First-principles data

Q: What does HSE06 hybrid DFT give for NiCuAl₂ (P3m1)?
A: The energy of formation is -0.10 eV per atom.

Q: What does rigid-ion Morse (force field) give for Sr₃Sc₂O₆ (I4/mmm) (remark: without LO-TO splitting)?
A: The top optical phonon is 750 cm⁻¹.

Task: estimate the GGA-PBEsol result for GaTiO (P4/nmm).
Answer: energy of formation -1.24 eV per atom

Task: estimate the GGA-PBEsol result for Cu3Au-type VIr₃ (under 9 GPa).
Answer: volume 13.4 Å³ per atom
In the lab, VIr3 (Pm-3m) at ambient pressure shows a volume of 13.83 Å³/atom (diffraction).

Q: What does GGA-PBEsol give for Li2InAlSeS3 (P1) (-1.6% biaxial strain in the (001) plane)?
A: The lowest optical phonon at the zone centre (negative if imaginary) is 80.78 cm⁻¹.

Task: estimate the DFT-LDA result for Mg4SSe2Te (P-4m2).
Answer: energy of formation -1.19 eV per atom

Q: What does HSE06 hybrid DFT give for post-perovskite MgSiO₃ (uniaxial ε_[010] = +2%, ε_⊥ = 0)?
A: The calculated smallest direct gap is 6.783 eV.
As measured, unstrained MgSiO3 (enstatite, Pbca) has a band gap of 8.8 eV (300 K, normal-incidence specular reflectance).

Task: estimate the DD-r2SCANH result for Li₃N (Pm3̄m) (-1% [001] uniaxial strain).
Answer: calculated smallest direct gap 3.163 eV

Q: What does evGW0@r2SCAN give for Ag₂TiS₃ (Cmc2₁)?
A: The calculated band gap is 1.57 eV.

Task: estimate the PET-MAD-S 1.6 (machine-learned potential) result for Nb₂GaC MAX phase (biaxially strained by -1.2% in the (112̄0) plane).
Answer: lowest optical phonon at the zone centre (negative if imaginary) 81.24 cm⁻¹

Task: estimate the GGA-PBEsol result for Rb₂YScSeS₃ (Pm) (remark: doubtful).
Answer: mean electron mass 0.60 electron masses

Task: estimate the HSE06 hybrid DFT result for Hg₆SSe₂Te₃ (P3m1) (with the lattice vectors of Cd₆SSe₂Te₃).
Answer: calculated band gap 0.00 eV

Q: What does PET-OMat-S (machine-learned potential) give for ordered CdGe₀.₅Si₀.₅N₂ (I4̄)?
A: The shear modulus (Hill average) is 77.01 GPa, the Young's modulus (Hill average) is 198.1 GPa, the elastic constant C11 is 244.9 GPa, the elastic constant C12 is 110.3 GPa, the elastic constant C13 is 126.6 GPa and the elastic constant C33 is 182.1 GPa.

Task: estimate the r2SCAN+SOC result for Mg₂HfZn₃ (P4/mmm).
Answer: density of states within about 0.2 eV of the Fermi level 0.359 states/eV per atom

Task: estimate the GGA-PBEsol result for ordered Hf₁.₅Ti₀.₅Pd (P4mm).
Answer: elastic constant C33 178.0 GPa, elastic constant C44 82.22 GPa, Poisson's ratio (Hill average) 0.316, longitudinal speed of sound in a polycrystal 4.364 km/s, transverse speed of sound in a polycrystal 2.262 km/s and elastic Debye temperature 287.6 K

Q: What does SCAN give for TiRhAs (F4̄3m)?
A: The volume is 16.4 Å³ per atom.
In experiments on TiRhAs (Pnma), the volume is 14.88 Å³/atom (diffraction).

Task: estimate the HISS result for MoRhCu₂ (P4/mmm) (with the lattice vectors of TiRhCu₂).
Answer: density of states within about 0.2 eV of the Fermi level 0.671 states/eV per atom and mean Fermi velocity 3.929 10⁵ m/s

Task: estimate the WC result for YHfRuIr (I4/mmm) (remark: doubtful: it includes the strain energy of another functional's geometry).
Answer: energy of mixing from YHfIr2 and YHfRu2 in the P4/mmm structure -35.60 meV/atom

Task: estimate the GGA-PBEsol result for InSc₂Hf (P4/mmm).
Answer: density of states within about 0.2 eV of the Fermi level 0.942 states/eV per atom, mean Fermi velocity 3.206 10⁵ m/s, shear modulus (Hill average) 47.11 GPa, Young's modulus (Hill average) 118.2 GPa, elastic constant C11 142.0 GPa and elastic constant C12 29.41 GPa

Task: estimate the r2SCAN meta-GGA result for Li₂O (Fm3̄m) (biaxially strained by +0.8% in the (110) plane) (remark: without LO-TO splitting).
Answer: top optical phonon 543 cm⁻¹
Measurements on unstrained Li2O (antifluorite, Fm-3m) find a highest zone-centre phonon of 520 cm⁻¹ (powder, Raman spectroscopy).

Task: estimate the BEEF-vdW result for InSbCl₆ (P312).
Answer: energy of formation -1.10 eV per atom

Q: What does DFT-LDA give for MnP-type NiSi (Pnma)?
A: The density of states within about 0.2 eV of the Fermi level is 0.250 states/eV per atom.

Task: estimate the GGA-PBEsol result for CsAlSbH (R3m) (with the lattice vectors of RbAlSbH).
Answer: calculated smallest direct gap 1.976 eV

Q: What does r2SCAN meta-GGA give for Ca2LaNbO6 (R3) (at 8 GPa)?
A: The volume is 13.5 Å³ per atom.